* CN₄NbW₄ [P3m1]: PBEsol C33 762.0 GPa, C44 148.3 GPa, Poisson's ratio (Hill) 0.284
* Li₆UO₆ (hexalithium uranate) [R3̄m], substitutional N impurity at the O site, 1 of 24 replaced: HSE06 calculated max. energy gap near EF 1.908 eV, calculated ε(lowest unoccupied) − ε(highest occupied) 1.900 eV, total spin moment ms of the cell 1 Bohr magnetons, maximum site-projected spin moment 0.436 Bohr magnetons
* InLaOY₂ [P4/mmm], neutral O monovacancy, vs. pure elements, 30 atoms/cell: PBEsol defect formation energy 6.67 eV
* Na2LiCoH6 [P-3m1]: MACE-MPA-0 (machine-learned potential) C44 7.23 GPa, Poisson's ratio (Hill) 0.282, isotropic aggregate VP 5.353 km s⁻¹, aggregate shear-wave velocity VS 2.951 km s⁻¹, ΘD (elastic) 446.6 K
* GaLa₂Rh₂ [Cmce]: r2SCAN unit-cell edge length a 5.978 Å, unit-cell edge length b 10.25 Å, lattice parameter c 7.199 Å, theoretical density 8.335 g/cm³, average nearest-neighbor distance ⟨dNN⟩ 2.705 Å, shortest interatomic distance 2.552 Å [expt.: a = 5.925, b = 9.84, c = 7.502 Å (single crystal, 295 K, single-crystal X-ray diffraction, on the paper's own axes)]
* Mn₂O₇Ta₂(110) [C2/m], 10.5 Å thick layer: PBEsol (remark: not the ground state) maximum site-projected spin moment 4.109 Bohr magnetons
* MoRh₄Zr₅ [P4/mmm]: r2SCAN+SOC density of states within about 0.2 eV of the Fermi energy 0.769 states/eV per atom
* CuHfPdPt [I4̄m2]: PET-MAD-S 1.6 (machine-learned potential) (remark: without LO-TO splitting) highest Γ-point phonon frequency 182 cm-1